La2V2C3 (space group C2/m, No. 12) | PET-OMat-S (machine-learned potential) | V/N: 16.2 Å^3/atom
L12 Ni3Fe | DFT-HSE06 | V/N: 11.3 Å^3/atom [experiment: volume 11.14 Å³/atom (diffraction)]
Mn2Ga5 (space group P4/mbm, No. 127), pressurized to 3 GPa | DFT-PBEsol | V/N: 14.0 Å^3/atom [experiment: Mn2Ga5 (P4/mbm) at ambient pressure: volume 15.19 Å³/atom (293 K, diffraction)]
MgScIn6 (space group P4/mmm, No. 123) | PET-OMat-S (machine-learned potential) | V/N: 24.2 Å^3/atom
CdB2O4 (space group I4/m, No. 87) | DFT-HSE06 | V/N: 10.6 Å^3/atom
BaCu2P2 (space group P4/nmm, No. 129) | DFT-PBEsol | V/N: 17.5 Å^3/atom
Sc2PtCu2 (space group I4/mmm, No. 139) | MACE-MPA-0 (machine-learned potential) | V/N: 16.4 Å^3/atom
TaMn2B (space group Cmcm, No. 63) | MACE-MPA-0 (machine-learned potential) | V/N: 11.2 Å^3/atom
MgHg2S3 (space group Cc, No. 9) | DFT-r2SCAN | V/N: 24.9 Å^3/atom
MgHgPb2As4 (space group I-4, No. 82) | DFT-r2SCAN | V/N: 29.7 Å^3/atom
Mg3Pd4Al (space group I4/mmm, No. 139) | DFT-r2SCAN | V/N: 15.3 Å^3/atom
PtSn2Nb2S10 (space group P-3m1) | r²SCAN+D3(BJ) | V/N: 20.7 Å^3/atom